Compound, Symmetry, System, experiment, Theory, Atomic volume [Å3/atom]
Ba3Lu4O9, R32, -, Ba3Lu4O9 (R3): volume 16.24 Å³/atom (diffraction), DFT (PBEsol), 16
Sc₂Pd₂HgAu, "Amm2, #38", -, -, DFT (PBEsol), 18
Sr₃MoO₆, "C2/m, #12", -, -, vdW-DF3-opt1, 15
LaGaF₆, "Fm3̄m, #225", -, -, HSE06 hybrid DFT, 19
InLa₂Zn₃Al₄, "P4̄m2, #115", -, -, r²SCAN+SOC, 21
CaNiBN, "P4/nmm, #129", -, -, r2SCAN meta-GGA, 12
CsLiI₂, "P4/nmm, #129", under uniaxial strain of -1.5% in the [001] direction, -, GAM, 45
HfAl₇, "Fm3̄m, #225", -, -, DFT-LDA, 16